Cu4 Ga3 Sn1 Sr2 [P-4m2], Pd replacing Cu (site 3 of 3), with 12.5% palladium by DFT-r2SCAN -> DOS within ~0.4 eV of E_F 0.433 states/eV per atom
Ge1 P1 [R3m], 2D sheet, 4L by HSE06+D3(BJ) -> theoretical electronic band gap 0.73 eV [expt.: bulk Ge1 P1 (C2/m): band gap 0.9 eV]
MgTi5N6 [C2/m], Sn substituting for Ti (site 1 of 3), 1 in 15 by DFT-HSE06 -> DOS within ~0.4 eV of E_F 0.190 states/eV per atom
Pt2 S3 Se3 Ta1 [P3m1], neutral O interstitial, 36-atom supercell by DFT-r2SCAN -> DOS within ~0.4 eV of E_F 0.146 states/eV per atom
Pd2S3 [Pmmn], sheet, 1 layer by HSE06+BSE -> exciton binding energy (lowest direct state) 0.697 eV
Cl1 Rh1 Te1 [C2/m], 2D sheet, 2L by HSEsol -> E_vac − E_CBM 4.28 eV
Cr1 Hf1 Si1 [Pnma] by vdW-DF2 -> DOS within ~0.4 eV of E_F 0.680 states/eV per atom
Bi1 Sn5 Y8 [I-4], neutral Bi-on-Y antisite (site 1 of 2), 28-atom supercell by DFT-HSE06 -> DOS within ~0.4 eV of E_F 0.366 states/eV per atom
TiRuCoAl [F-43m], (110) surface, 6.3 Å film by r2SCAN+rVV10 -> electron work function 4.59 eV
Br5 Cl1 Cs2 Ir1 [I4mm], Fe replacing Ir, 1 of 4 replaced by SevenNet-0 (machine-learned potential) -> ΔE_sub -0.22 eV
Cu2 Hg1 S3 Se1 Si1 [Cm], (0 1 0) surface plane, 15.5 Å thick layer by r2SCAN+D3(BJ) -> E_vac − E_CBM 4.69 eV
C4 Ti2 V3 [C2/m], (0 0 1) surface plane, 12.7 Å thick layer by DFT-PBEsol -> theoretical electronic band gap 0.00 eV
Rh5 Sc4 Zr1 [P4/mmm], (1 1 0) surface plane, 9.1 Å thick layer by r2SCAN+D3(BJ) -> electron work function 4.05 eV
epsilon-Fe5Al8, Sb replacing Al (12-fold site), 1 of 16 replaced by DFT-r2SCAN -> DOS within ~0.4 eV of E_F 0.412 states/eV per atom, spin polarisation of the electronic states near the Fermi level -20.99 %, maximum local spin moment 2.165 μB
A15 V3Si [Pm-3n], Ni replacing vanadium, 1 of 24 replaced by r2SCAN+rVV10 -> ΔE_sub -0.31 eV
Li3 O4 U1 [I4/mmm] by r2SCAN0 -> theoretical energy gap between occupied and unoccupied states 4.790 eV, maximum local spin moment 1.098 μB